Task: estimate the DFT (PBE) result for the (11-20) surface of MoP [P-6m2] (9.7 Å film).
Answer: work function φ 4.56 eV

Q: What does rev-vdW-DF2 give for a free-standing 2D crystal of monoclinic Ga5InTe6 [Cm] (1 layer thick)?
A: The cleavage energy is 0.27 J/m².

Task: estimate the PET-OMAD-S (machine-learned potential) result for the (1 0 0) face of tetragonal HgCd4S5 [I-4m2] (slab thickness = 6.3 Å).
Answer: surface energy σ 0.41 J/m²

Task: estimate the r2SCAN meta-GGA result for the (10-10) face of hexagonal CdS [P63/mmc] (slab thickness = 13.2 Å).
Answer: E_vac − E_VBM 6.01 eV
As measured, CdS (P63mc) has an ionisation energy of 7.21 eV.

Q: What does HSE06 hybrid DFT give for N at the O position (NO) (site 3 of 4) in TiO2(B) (6.25% N doping)?
A: The calculated HOMO-LUMO energy gap ΔE_HL is 2.233 eV, the total spin moment per cell is 1 μ_B and the maximum site-projected spin moment is 0.601 μ_B.

Task: estimate the revPBE+D3(BJ) result for the (10-10) surface of LiAgF2 [R-3m] (4.3 Å film).
Answer: E_vac − E_CBM 4.05 eV

Task: estimate the DFT (PBEsol) result for the (10-10) surface of δ′-NbN [P63/mmc] (7.7 Å film).
Answer: mean nearest-neighbour distance 2.137 Å, z_max − z_min of the slab's atomic positions 6.402 Å and smallest interatomic separation 2.109 Å

Task: estimate the DFT-LDA result for a neutral O vacancy defect (VO) (3-fold site) in tetragonal SnHfSi2O8 [I-4m2] (36-site supercell).
Answer: calculated maximum bandgap in the neighbourhood of the Fermi energy 1.840 eV and calculated HOMO-LUMO energy gap ΔE_HL 1.840 eV

Task: estimate the BLYP result for the (100) surface of FeCoNi [I4mm] (4.9 Å film) (remark: doubtful: it includes the strain energy of another functional's geometry).
Answer: surface energy σ 1.93 J/m²

Task: estimate the DFT (PBE) result for a neutral F interstitial (F_i) in cubic Sc3GaN4 [P-43m] (32-site supercell).
Answer: total spin moment per cell 1 μ_B and maximum site-projected spin moment 0.120 μ_B

Q: What does DFT-LDA give for the (11-20) face of trigonal Mn2SrP2 [P-3m1] (slab thickness = 7.5 Å)?
A: The work function φ is 3.54 eV.

Task: estimate the PET-MAD-S 1.6 (machine-learned potential) result for Bi at the Sn position (BiSn) in rhombohedral SnPbSSe [R3m] (1-in-7 replacement).
Answer: energy of substitution 0.43 eV

Task: estimate the DFT (PBEsol) result for the (0 0 1) face of layered perovskite VSr2O4 (slab thickness = 18.8 Å).
Answer: electronic DOS in a window of about ±0.2 eV centered on the Fermi energy 0.346 states/eV per atom, spin polarisation near the Fermi level 82.81 % and maximum site-projected spin moment 0.729 μ_B

Task: estimate the DFT (PBEsol) result for the (1 1 1) face of cubic Rh [Fm-3m] (slab thickness = 6.6 Å) (remark: doubtful: it includes the strain energy of another functional's geometry).
Answer: surface energy σ 2.40 J/m²

Q: What does DFT (PBEsol) give for the (0 0 1) face of NaCl-type ThN (slab thickness = 12.8 Å)?
A: The electronic DOS in a window of about ±0.2 eV centered on the Fermi energy is 0.415 states/eV per atom.

Task: estimate the MACE-MPA-0 (machine-learned potential) result for the (11-20) face of 2H-SiC (9.3 Å film with H-terminated surfaces).
Answer: γ (relative to bulk and molecular H2) -0.378 J/m²

Q: What does DFT (PBEsol) give for orthorhombic TiHfN2 [Pmmn]?
A: The enthalpy of formation is -1.95 eV per atom.

Task: estimate the DFT (PBE) result for a neutral Mo vacancy defect (VMo) in trigonal Al2MoTi3N2 [P3m1] (32-site supercell).
Answer: mean radial shift ⟨Δr⟩ of the defect's first neighbours (negative if inward) -0.033 Å and largest host-atom relaxation distance 0.074 Å

Q: What does DFT (PBEsol) give for monoclinic Al2CuAu [P21/m]?
A: The electronic DOS in a window of about ±0.2 eV centered on the Fermi energy is 0.232 states/eV per atom.

Task: estimate the SCAN result for Ga2Al2As3P [Pm] (remark: doubtful: it includes the strain energy of another functional's geometry).
Answer: ΔH_mix relative to GaAlAs2 (Pmn21) and GaAlP2 (Pmn21) -0.138 meV per atom

Task: estimate the DFT (PBEsol) result for a neutral Al vacancy defect (VAl) (4-fold site) in θ-Al2O3 (30-site supercell).
Answer: total spin moment per cell 2.999 μ_B and maximum site-projected spin moment 0.613 μ_B

Q: What does PBE+D3(BJ) give for the (11-20) surface of In2GaN3 [P3m1] (6.8 Å film) (remark: doubtful: it includes the strain energy of another functional's geometry)?
A: The surface energy σ is 1.55 J/m².

Task: estimate the DFT (PBE) result for Sn at the Ta position (SnTa) in orthorhombic TaCrO4 [Cmmm] (-3% (001) epitaxial strain ({001} in tetragonal indexing), dopant fraction 1/4).
Answer: a 6.324 Å, b-axis lattice constant 6.441 Å, lattice parameter c 3.143 Å, mean dopant-site bond length (CN = 6) 2.065 Å and relative variation of the volume per atom 0.279 %

Task: estimate the DFT-LDA result for the (110) surface of WMoSi4 [Cmme] (3.9 Å film) (remark: doubtful: it includes the strain energy of another functional's geometry).
Answer: surface energy σ 2.88 J/m²

Task: estimate the DFT (PBE) result for tetragonal Zr2TiHfO8 [P-42m].
Answer: a 5.101 Å and lattice parameter c 5.089 Å

Q: What does PW91 give for the (11-20) face of trigonal Al2NP [P3m1] (slab thickness = 15.7 Å)?
A: The E_vac − E_VBM is 4.79 eV.

Task: estimate the SCAN result for As at the Si position (AsSi) in C40 NbSi2 (16.7% As doping).
Answer: electronic DOS in a window of about ±0.4 eV centered on the Fermi energy 0.287 states/eV per atom

Q: What does DFT (PBE) give for the (1 1 1) face of cubic Pd [Fm-3m] (slab thickness = 4.5 Å)?
A: The work function φ is 5.20 eV.
Experimentally, it has a work function of 5.67 eV ((111) face, from a review of measurements).

Q: What does DFT (PBEsol) give for Cu at the Pt position (CuPt) in tetragonal PtLi2H4 [I4/mmm] (1-in-4 replacement)?
A: The calculated maximum bandgap in the neighbourhood of the Fermi energy is 0.895 eV and the calculated HOMO-LUMO energy gap ΔE_HL is 0.000 eV.

Q: What does DFT (PBEsol) give for the (0 0 1) face of cubic PtS2 [Pa-3] (slab thickness = 8.7 Å) (remark: doubtful: the cells may differ in a second way, such as a distortion that only some of them made, so their differences needn't come from the stated change)?
A: The mean nearest-neighbour distance is 2.265 Å, the z_max − z_min of the slab's atomic positions is 8.482 Å and the smallest interatomic separation is 2.209 Å.

Task: estimate the PBE+D3 result for the (11-20) face of trigonal ZnCdMg2O4 [P3m1] (slab thickness = 8.3 Å).
Answer: E_vac − E_CBM 4.06 eV

Task: estimate the r2SCAN+rVV10 result for the (1 0 0) face of tetragonal GaBP2 [P-4m2] (slab thickness = 12.3 Å).
Answer: E_vac − E_CBM 4.84 eV